1. titanium platinum nickel silicide Ti2PtNiSi2 [Pmn21], +1.5% biaxial strain in the (010) plane: SevenNet-l3i5 (machine-learned potential) average volume per atom 14 Å^3/atom
2. BiSb3Se3Te3, sheet, -1.2% biaxial strain in its plane: HSE06@PBE calculated energy band gap 1.0 eV
3. magnesium chloride MgCl2 [P42/mnm], -1% biaxial strain in the (001) plane: PBE average volume per atom 22 Å^3/atom; vs experiment: unstrained MgCl2 (P-3m1): volume 22.68 Å³/atom (diffraction)
4. Mg-Y-Au-Sn compound MgYAuSn [F-43m]: PET-OMat-S (machine-learned potential) average volume per atom 23 Å^3/atom
5. InGaSeTe, two-dimensional structure: r2SCAN (remark: doubtful) electron affinity χ 3.4 eV
6. HfMoN2 [P3m1]: PW91 (remark: doubtful: it includes the strain energy of another functional's geometry) formation energy per atom -1.1 eV/atom
7. tantalum niobium phosphide TaNbP2 [Imm2]: MS2 (remark: doubtful: it includes the strain energy of another functional's geometry) formation energy per atom -1.0 eV/atom
8. Ge2SiN4 [Cc], +1.5% biaxial strain in the (100) plane: PBEsol average volume per atom 11 Å^3/atom
9. SnReS2Se2, two-dimensional structure: PBE average nearest-neighbor distance 2.479 Å, thickness excluding van der Waals radii 3.399 Å, length of lattice vector a 3.346 Å, b 6.503 Å, mean distance between the tin site and the 6 closest atoms 2.738 Å
10. gold indium antimonide Au4In7Sb [R3m]: PBE length of lattice vector a 4.726 Å, lattice parameter c 46.81 Å, mass density 9.425 g/cm³, average nearest-neighbor distance 2.893 Å
11. zirconium nitride ZrN [Fm-3m], on the lattice of NbN: TPSS (remark: doubtful: the pseudopotential, basis or grid may have caused an error) D(E) averaged from about 0.2 eV below to about 0.2 eV above EF 0.300 states/eV per atom, average electron speed at the Fermi level 11.01 10⁵ m/s
12. Ga2AlPAs2 [Pm], -2% biaxial strain in the (001) plane: PBE harmonic mean of the directional hole effective masses 0.184 m_0